Computed values

Al3Pd2La (space group P6/mmm); DFT-PBEsol (remark: without LO-TO splitting); highest Γ-point phonon frequency 406 1/cm
HgCdS2 (space group R3m), -0.5% uniaxial deformation along [11-20]; Stillinger-Weber (force field) (remark: without LO-TO splitting); highest Γ-point phonon frequency 371 1/cm
GeS, isolated sheet, in-plane ε_xx = ε_yy = -1.5%; MACE-MPA-0 (machine-learned potential) (remark: without LO-TO splitting); highest Γ-point phonon frequency 301 1/cm
orthorhombic FeS2, +1.6% uniaxial deformation along [001]; DFT-r2SCAN (remark: without LO-TO splitting); highest Γ-point phonon frequency 454 1/cm [measured: unstrained FeS2 (Pnnm): highest zone-centre phonon 455 cm⁻¹ (Raman scattering)]
NaCs2Cl3 (space group P-3m1); DFT-PBE (remark: doubtful; without LO-TO splitting); highest Γ-point phonon frequency 363 1/cm
zinc-blende CdSe (space group F-43m); DFT-PBEsol (remark: without LO-TO splitting); highest Γ-point phonon frequency 167 1/cm [measured: zone-centre TO phonon 169 cm⁻¹ (zincblende, 300 K)]
GeZnO2 (space group P3m1); SevenNet-l3i5 (machine-learned potential) (remark: doubtful: it relaxed to a cell whose proportions differ from the given one's by over 8%; without LO-TO splitting); highest Γ-point phonon frequency 495 1/cm
ZrPtP2 (space group P4/nmm); SevenNet-0 (machine-learned potential) (remark: without LO-TO splitting); highest Γ-point phonon frequency 270 1/cm
BiSbSe2Te (space group R3m), (0001) biaxial strain, ε_∥ = +2.4%, ε_⊥ = 0; PBE+D3(BJ) (remark: without LO-TO splitting); highest Γ-point phonon frequency 170 1/cm [measured: unstrained BiSbSe2Te (R3m): highest zone-centre phonon 186.6 cm⁻¹ (5 K, polarised Raman scattering)]
InScN2 (space group P-4m2); DFT-PBE (remark: without LO-TO splitting); highest Γ-point phonon frequency 572 1/cm
hcp Cu (space group P6_3/mmc), +2% uniaxial deformation along [11-20]; MACE-MPA-0 (machine-learned potential) (remark: without LO-TO splitting); highest Γ-point phonon frequency 236 1/cm
GeZrSi2O8 (space group I-4m2); DFT-PBEsol (remark: without LO-TO splitting); highest Γ-point phonon frequency 1056 1/cm
perovskite CdCsF3, -1% uniaxial deformation along [110]; DFT-PBEsol (remark: without LO-TO splitting); highest Γ-point phonon frequency 389 1/cm
Sc4AlN5 (space group I4/m); PET-OMat-S (machine-learned potential) (remark: without LO-TO splitting); highest Γ-point phonon frequency 583 1/cm
Ag7Li (space group Fm-3m); DFT-PBE (remark: without LO-TO splitting); highest Γ-point phonon frequency 267 1/cm
AlInSb2 (space group P3m1), under biaxial strain of +1.2% in the (0001) plane; DFT-PBE (remark: without LO-TO splitting); highest Γ-point phonon frequency 293 1/cm
WS2 (space group P6_3/mmc), under biaxial strain of +1% in the (0001) plane; PBE+D3(BJ) (remark: without LO-TO splitting); highest Γ-point phonon frequency 434 1/cm [measured: unstrained WS2 (P63/mmc): highest zone-centre phonon 438.3 cm⁻¹ (powder, 300 K, infrared reflectance)]
AlGaSb2 (space group R3m), under biaxial strain of +1% in the (0001) plane; PET-MAD-S 1.6 (machine-learned potential) (remark: without LO-TO splitting); highest Γ-point phonon frequency 316 1/cm
GeSiO4 (space group Cmmm), +1% biaxial strain in the (001) plane; rigid-ion Morse (force field) (remark: without LO-TO splitting); highest Γ-point phonon frequency 987 1/cm
cubic perovskite ZrCdO3, keeping the CaZrO3 lattice; DFT-r2SCAN (remark: without LO-TO splitting); highest Γ-point phonon frequency 611 1/cm
MoW2Si6 (space group C222), (100) biaxial strain, ε_∥ = +2.4%, ε_⊥ = 0; DFT-PBEsol (remark: without LO-TO splitting); highest Γ-point phonon frequency 391 1/cm
AlB2-type TaB2 (space group P6/mmm); LAK (remark: without LO-TO splitting); highest Γ-point phonon frequency 797 1/cm
V2TaHfSi4 (space group Pmmm); PET-MAD-S 1.6 (machine-learned potential) (remark: without LO-TO splitting); highest Γ-point phonon frequency 397 1/cm
GaIn3Se4 (space group P3m1); SevenNet-l3i5+D3(BJ) (machine-learned potential) (remark: without LO-TO splitting); highest Γ-point phonon frequency 250 1/cm